DFT results

HLE17 predicts that trigonal Zr₃NbGa₂C₂ (112̄0) in P3m1, No. 156 (8.1 Å thick film) has an E_vac − E_F of 3.33 eV.
M06-SX gives the Hf_Zr defect in rhombohedral Zr₂ZnGa₃ in R3̄m, No. 166 (sublattice concentration 1/8) a mean density of states in a window of roughly ±0.4 eV centred on E_F of 0.296 states/eV per atom.
DFT-PBEsol predicts that hexagonal CsNiI₃ (101̄0) in P6₃/mmc, No. 194 (13.7 Å thick film) (remark: not the ground state) has a computed VBM–CBM gap of 0.26 eV. In experiments on bulk CsNiI3 (P63/mmc), the optical gap is 1.47 eV (powder, diffuse reflectance).
r2SCAN+rVV10 gives the Al_Ga defect (14-fold site) in tetragonal Rh₂NiGa₃ in P4/mmm, No. 123 (sublattice concentration 1/12) a mean density of states in a window of roughly ±0.4 eV centred on E_F of 0.413 states/eV per atom.
AM05 gives orthorhombic ordered Pt₂Al₀.₅Ga₀.₅ in Pmc2₁, No. 26 a mean density of states in a window of roughly ±0.4 eV centred on E_F of 0.409 states/eV per atom.
r2SCAN+D4+SOC gives monoclinic Au₅Cu₄Ga₂ (001) in C2/m, No. 12 (9.6 Å thick film) a mean density of states in a window of roughly ±0.2 eV centred on E_F of 0.337 states/eV per atom.
DFT (LDA) gives tetragonal Y₄SiAs₂Se (100) in I4̄m2, No. 119 (5.7 Å thick film) a mean density of states in a window of roughly ±0.2 eV centred on E_F of 0.092 states/eV per atom.
DFT-PBEsol predicts that monoclinic In₅Se (010) in Cm, No. 8 (3.8 Å thick film) (remark: doubtful: the cells may differ in a second way, such as a distortion that only some of them made, so their differences needn't come from the stated change) has a surface energy per unit area of 0.44 J m⁻².
DFT-PBEsol gives F substituting for O (site 2 of 6) in NbTi3O8 in Pmm2 (1 in 16) a ΔE_sub of 0.57 eV.
DFT-PBEsol gives orthorhombic InBr₂ in Pnna, No. 52 a computed lowest direct bandgap of 1.877 eV.
SevenNet-l3i5+D3(BJ) (machine-learned potential) gives trigonal ZnRe₂O₈ in P3̄m1, No. 164 a lowest zone-center optical phonon frequency (negative if imaginary) of -30.26 cm^-1.
DFT-HSE06 predicts that the neutral V_Se defect (5-fold site) in monoclinic CaLa₂Se₄ in P2/m, No. 10 (supercell of 28 atoms) (remark: doubtful: the moment doesn't fit the electron count, so bands are partly filled on this k-mesh) has a computed widest band gap in the vicinity of the Fermi level of 0.898 eV, a computed electronic gap between occupied and empty levels of 0.000 eV, a net spin magnetization integrated over the cell of 1 μ_B and a largest single-site spin moment (m_max) of 0.094 μ_B.